Computed values

Cu1 Ge2 Pd1 Sr1 [#119], at 8 GPa / GGA-PBEsol / volume per atom: 17.4 Å3/atom
V5Ni [P2/m] / HSE / E_f: -0.05 eV per atom
Ca1 N2 Sn1 [#122] / HSE / computed E_g^dir: 2.336 eV [measured: Ca1 N2 Sn1 (R-3m): band gap 2.3 eV (UV-vis diffuse reflectance)]
HgSe (mercury selenide) [#160], on the lattice of CdSe / PET-MAD-S 1.6 (machine-learned potential) (remark: without LO-TO splitting) / top zone-centre optical mode: 184 cm-1 [measured: unstrained HgSe (F-43m): highest zone-centre phonon 133 cm⁻¹ (90 K, Raman scattering)]
C7 Si4 Ti3 [#160] / GGA-PBEsol / hole effective mass m_h* harmonically averaged over directions: 0.782 m₀
Mo1 V1 [#65], on the lattice of VAl / LAK / computed bandgap energy: 0.00 eV
chalcopyrite AgGaSe2 [I-42d], +1.6% uniaxial strain along [110] / evGW0@r²SCAN / computed bandgap energy: 1.38 eV [measured: unstrained AgGaSe2 (chalcopyrite, I-42d): band gap 1.8 eV (298 K, direct)]
Au3 Cd1 Sc4 [#166], at 3 GPa / HSE / volume per atom: 19.5 Å3/atom
Cd1 In3 Mg2 Sc6 [#12] / AM05 (remark: doubtful: it includes the strain energy of another functional's geometry) / formation energy referenced to the P4/mmm phases of MgSc2In and CdSc2In: 6.372 meV atom⁻¹
Fe1 Hf1 In1 Ir1 [#216] / HSE / E_f: -0.34 eV per atom
ordered LaAl0.5In0.5O3 [#148] / HSE / E_f: -2.97 eV per atom
Cl1 F1 Rb1 [#139], on the lattice of CsClF / r²SCAN / computed bandgap energy: 3.34 eV